Simulation summary

[MS0] SnGe3 (R-3m), +3% uniaxial strain along [11-20]: density of states within about 0.2 eV of the Fermi level = 0.042 states/eV per atom
[DFT (PBEsol)] Pd3PtAl8 (Pm-3m): highest zone-centre vibration of the computed cell = 322.6 cm⁻¹, energy of mixing from PdAl2 and PtAl2 in the Fm-3m structure = 1.437 meV/atom
[DFT (PBEsol)] GeSi3 (P-4m2), +1.5% shear strain between [100] and [001]: energy relative to the unstrained cell = 1.038 meV/atom, shear stress = 1.077 GPa
[DFT (PBEsol)] Sn5Ge2Si3 (R3m), at 1 GPa: lowest optical phonon at the zone centre (negative if imaginary) = 26.00 cm⁻¹
[r2SCAN meta-GGA] ZrSiO4 (I41/amd), +1.5% biaxial strain in the (110) plane: volume = 11.1 Å³/atom; vs lab value: unstrained ZrSiO4 (I41/amd): volume 10.90 Å³/atom (diffraction)
[SG4] InPtAu2 (I4/mmm): formation energy = -0.18 eV/atom
[PET-OMAD-S (machine-learned potential)] Ta3Ti3Si4 (Amm2) (remark: without LO-TO splitting): highest zone-center phonon frequency = 477 cm-1
[r2SCAN meta-GGA] MgYScHfO6 (R3), -3.6% biaxial strain in the (0001) plane (remark: without LO-TO splitting): highest zone-center phonon frequency = 714 cm-1
[PET-OMAD-S (machine-learned potential)] Hf5NbAu2 (P-4m2): volume = 19.3 Å³/atom
[r2SCAN meta-GGA] HgCu2GeSSe3 (Cm): formation energy = -0.32 eV/atom
[DFT-LDA] Al6NP5 (Pmm2): computed smallest direct gap = 0.432 eV
[r2SCAN+SOC] ruthenium(IV) oxide (P4_2/mnm), +0.5% uniaxial strain along [100]: computed band gap = 0.00 eV; vs lab value: unstrained RuO2 (rutile, P42/mnm): band gap 0 eV (metallic, no gap)
[r2SCAN+SOC] Ga2InZn3Pd3Rh3 (Cmm2): density of states within about 0.4 eV of the Fermi level = 0.328 states/eV per atom, energy of mixing from RhPdZnGa and RhPdZnIn in the P4mm structure = 17.32 meV/atom
[DFT (PBEsol)] In2Au (Fm-3m), +1.5% uniaxial strain along [110], other dimensions held (remark: without LO-TO splitting): highest zone-center phonon frequency = 117 cm-1
[r2SCAN meta-GGA] Al3Ni5 (Cmmm), +3% biaxial strain in the (010) plane: lowest optical phonon at the zone centre (negative if imaginary) = 109.2 cm⁻¹
[DFT (PBEsol)] InCo2Mn (Fm-3m): lowest optical phonon at the zone centre (negative if imaginary) = 202.0 cm⁻¹
[HSE06 hybrid DFT] LaGa2Ge2 (P-3m1) (remark: without LO-TO splitting): highest zone-center phonon frequency = 209 cm-1
[DFT (PBEsol)] Ta3TiC2P2 (P3m1), on the lattice of TiV3C2P2: phonon-limited resistivity at 300 K = 8.6 μΩ cm
[r2SCAN meta-GGA] Cu2CaSr (Amm2): density of states within about 0.2 eV of the Fermi level = 0.543 states/eV per atom, mean Fermi velocity = 5.207 10⁵ m/s, Drude plasma energy (mean over directions) = 4.441 eV, resistivity times mean free path, ρλ (mean over directions) = 15.80 10⁻¹⁶ Ω m²
[DFT-LDA] ZnAu2GeSe4 (I-42m) (remark: doubtful: it includes the strain energy of another functional's geometry): formation energy = -0.13 eV/atom
[r2SCAN meta-GGA] Ga2STe2 (Imm2), at 6 GPa: lowest optical phonon at the zone centre (negative if imaginary) = 63.19 cm⁻¹, mean electronic relative permittivity = 8.951, long-wavelength refractive index (mean over directions) = 2.992
[LAK] GaNi2Zn (P4/mmm) (remark: doubtful: it includes the strain energy of another functional's geometry): formation energy = -0.25 eV/atom
[r2SCAN+SOC] CoNiCu2 (I-4m2): density of states within about 0.2 eV of the Fermi level = 0.905 states/eV per atom, largest spin moment on one atom = 1.906 μB, largest orbital moment on one atom, in size = 0.076 μB
[CHGNet 0.3.0 (machine-learned potential)] Hg4MgS4Se (R3m), -1.6% biaxial strain in the (0001) plane (remark: without LO-TO splitting): highest zone-center phonon frequency = 318 cm-1